PBE run on MnFe2Co2 (C2/m), (001) surface, 13.6 Å film finished: net spin moment = 2.31 μB/atom
LDA run on 1T-chromium ditelluride finished: net spin moment = 0.79 μB/atom; vs lab value: saturation moment per atom 0.7 μB (magnetisation)
RPBE run on (001)-oriented tetragonal molybdenum(IV) oxide surface, t_film = 6.3 Å (remark: doubtful: the cells may differ in a second way, such as a distortion that only some of them made, so their differences needn't come from the stated change) finished: net spin moment = 0.00 μB/atom
PBEsol run on orthorhombic iron nickel boride (FeNiB) (Fmmm), (110)-oriented surface, t_film = 7.1 Å finished: net spin moment = 0.73 μB/atom